{"formula": "Ca2GeAl", "sg": "Cmcm", "xc": "PBEsol", "elastic Debye temperature [K]": 361.9}
{"formula": "cubic SiV3", "xc": "r2SCAN-L", "density of states within about 0.2 eV of the Fermi level [states/eV per atom]": 1.529}
{"formula": "As2Ca4ClI", "sg": "R-3m", "xc": "HSE06", "volume [Å³ per atom]": 29.1}
{"formula": "CdCu2O8V2Zn", "sg": "C2/m", "case": "(001)-plane biaxial strain: +4.5%, cell clamped out of plane", "xc": "HSE06", "computed smallest direct gap [eV]": 2.394}
{"formula": "Cd4SSe2Te", "sg": "P2/m", "xc": "PET-MAD-S 1.6 (machine-learned potential)", "bulk modulus [GPa]": 63}
{"formula": "Ag2CoS4Sn", "sg": "I-42m", "xc": "PBEsol+SOC", "largest spin moment on one atom [μB]": 2.182, "largest orbital moment on one atom, in size [μB]": 0.222}
{"formula": "Au2InPd", "sg": "P4/mmm", "xc": "LAK", "density of states within about 0.2 eV of the Fermi level [states/eV per atom]": 0.403, "mean Fermi velocity [10⁵ m/s]": 7.581}
{"formula": "ZrTi3N2S2", "sg": "P3m1", "xc": "r2SCAN", "density of states within about 0.2 eV of the Fermi level [states/eV per atom]": 0.423}
{"formula": "Ga2HfLaPd2", "sg": "P-3m1", "xc": "MACE-MPA-0 (machine-learned potential)", "elastic constant C44 [GPa]": 28.63, "Poisson's ratio (Hill average)": 0.318, "longitudinal speed of sound in a polycrystal [km/s]": 3.812, "transverse speed of sound in a polycrystal [km/s]": 1.968, "elastic Debye temperature [K]": 240.5}
{"formula": "HfRuSi2Ti", "sg": "I-4m2", "case": "using the HfRuNiSi2 cell parameters", "xc": "PBEsol+SOC", "computed band gap [eV]": 0.00}
{"formula": "BaInPdZn", "sg": "R3m", "xc": "LDA", "volume [Å³ per atom]": 24.9}
{"formula": "MgO3Ti", "sg": "Cmcm", "xc": "MACE-MPA-0 (machine-learned potential)", "bulk modulus [GPa]": 173, "measured": "MgO3Ti (R-3): bulk modulus 161 GPa (single crystal, high-pressure single-crystal X-ray diffraction)"}